First-principles data

A 2D slab of germanium carbide (bilayer, 180° twist, C above a hollow site) was studied in LDA, where its ionization potential equals 5.25 eV.

Within PBEsol, Fe2 S2 Se1 Te1 (space group Pm) (superlattice period 1 + 1) is found to have a theoretical band gap of 0.21 eV.

A 2D slab of molybdenum ditelluride was studied in rev-vdW-DF2, where its lattice constant a equals 3.539 Å, its mean distance to the nearest neighbour equals 2.731 Å and its height between the outermost atoms equals 3.623 Å.

Within MACE-MPA-0 (machine-learned potential), Bi4 O4 S1 Te1 (space group P4/nmm) (superlattice period 2 + 2) is found to have a volume of 19.3 Å³ per atom.

Al1 Co2 Ti1 (space group P4/mmm) was studied in PW91, where its net magnetic moment equals 0.22 μB per atom. Measurements on Al1 Co2 Ti1 (Fm-3m) find a saturation moment per atom of 0.185 μB.

ordered Hf$_{0.5}$Ti$_{0.5}$B (space group Pmc2$_{1}$) was studied in PET-MAD-S 1.6 (machine-learned potential), where its volume equals 11.8 Å³ per atom.

A 2D slab of ordered In$_{0.5}$Ga$_{0.5}$Se (parallel bilayer, Se-on-Ga stacking) was studied in PBEsol+D3(BJ) (remark: doubtful), where its ionization potential equals 5.25 eV.

Within PET-OMat-S (machine-learned potential), Al2 Bi1 Sb1 Ti4 (space group Pmm2) (superlattice period 2 + 2) is found to have a shear modulus (Hill average) of 37.47 GPa, a Young's modulus (Hill average) of 98.90 GPa, a Poisson's ratio (Hill average) of 0.320, a longitudinal speed of sound in a polycrystal of 4.680 km/s, a transverse speed of sound in a polycrystal of 2.409 km/s and an elastic Debye temperature of 303.6 K.

fcc nickel was studied in PBE, where its density of states within about 0.4 eV of the Fermi level equals 1.578 states/eV per atom, its spin polarisation near the Fermi level equals -65.33 % and its largest spin moment on one atom equals 0.606 μB. In experiments on Ni (Fm-3m), the ordered moment is 0.6 μB (for Ni, reduced to saturation at 0 K).

Within GLLB-SC, a 2D slab of I1 P1 Zn2 (parallel bilayer, I-on-P stacking) is found to have a theoretical band gap of 1.66 eV.

Within SevenNet-l3i5 (machine-learned potential), BaPBr (space group Cc) (remark: doubtful: it relaxed to a cell whose proportions differ from the given one's by over 8%) is found to have a shear modulus (Hill average) of 10.76 GPa, a Young's modulus (Hill average) of 28.65 GPa, a highest zone-centre vibration of the computed cell of 307.2 cm⁻¹, a Poisson's ratio (Hill average) of 0.331, a longitudinal speed of sound in a polycrystal of 3.250 km/s and a transverse speed of sound in a polycrystal of 1.632 km/s.

Ag4CoCuSn2 (space group Pm) (1 + 1 superlattice) was studied in PET-OMat-S (machine-learned potential), where its shear modulus (Hill average) equals 19.12 GPa, its Young's modulus (Hill average) equals 53.22 GPa and its highest zone-centre vibration of the computed cell equals 200.8 cm⁻¹.

Within HSE06, Cd2STe (space group P3m1) is found to have a theoretical band gap of 0.58 eV.

Within BLYP, Al2 Ge1 Mn2 Si1 (space group P4mm) (superlattice period 1 + 1) is found to have a density of states within about 0.4 eV of the Fermi level of 0.532 states/eV per atom, a spin polarisation near the Fermi level of -44.12 % and a largest spin moment on one atom of 1.634 μB.

Br1 Cl1 F4 La4 Sb2 (space group Pmm2) (superlattice period 1 + 1) was studied in SevenNet-0 (machine-learned potential), where its formation energy equals -2.65 eV per atom.

A sheet of SnBiSbTe4 was studied in PW91, where its electron affinity equals 4.09 eV.

Within r2SCAN, Br2 Cl1 Cs1 Sn1 (space group P4/mmm) is found to have a density of 3.907 g/cm³, a mean distance to the nearest neighbour of 3.085 Å, a lattice constant a of 5.857 Å, a lattice constant c of 5.536 Å and a mean distance from Br to its 2 nearest neighbours of 2.929 Å.

Within LDA, a 2D slab of hafnium ditelluride (bilayer, 0° twist, Te atop Te) is found to have a work function of 4.98 eV.

Within r2SCAN+D3(BJ), S1 Se2 Te1 Ti2 (space group Pm) is found to have a volume of 23.0 Å³ per atom.

Mo1 Nb1 S4 (space group Cm) was studied in rVV10, where its density of states within about 0.4 eV of the Fermi level equals 0.557 states/eV per atom.

Within PBEsol, Al1 C1 Ga1 O1 (space group P3m1) (superlattice period 3 + 3) is found to have a density of states within about 0.4 eV of the Fermi level of 0.084 states/eV per atom.

C2 Nb2 S2 Sb1 Ta1 (space group Pmm2) (superlattice period 1 + 1) was studied in LDA, where its density of states within about 0.4 eV of the Fermi level equals 0.316 states/eV per atom.

Within PBE, AlGaPSb (space group Pm) (1 + 1 superlattice) is found to have a shear modulus (Hill average) of 33.64 GPa, a Young's modulus (Hill average) of 84.59 GPa, a Poisson's ratio (Hill average) of 0.257, a Vickers hardness (empirical estimate) of 5.080 GPa, a longitudinal speed of sound in a polycrystal of 5.014 km/s and a transverse speed of sound in a polycrystal of 2.867 km/s.

Within rVV10, a 2D slab of diindium tritelluride (parallel-stacked bilayer with Te directly above non-interfacial Te) is found to have a density of states within about 0.2 eV of the Fermi level of 0.382 states/eV per atom.